Formula; Space group; lab value; Functional; Cell volume per atom [Å3/atom]
HgMgZn; P63/mmc, no. 194; -; DFT-r2SCAN; 19
potassium peroxide; Cmce, no. 64; volume 19.10 Å³/atom (diffraction); DFT-r2SCAN; 19
Ge3MgTe4; R3m, no. 160; -; DFT-r2SCAN; 27
Ca8Si19O40F12; P1; -; DFT-r2SCAN; 14
SnTh2; I4/mcm, no. 140; -; DFT-r2SCAN; 31
OsPS; P21/c, no. 14; -; DFT-r2SCAN; 15
AcAuSe2; R-3m, no. 166; -; DFT-r2SCAN; 27
AuBiSr; P63mc, no. 186; AuBiSr (P63/mmc): volume 28.80 Å³/atom (diffraction); DFT-r2SCAN; 30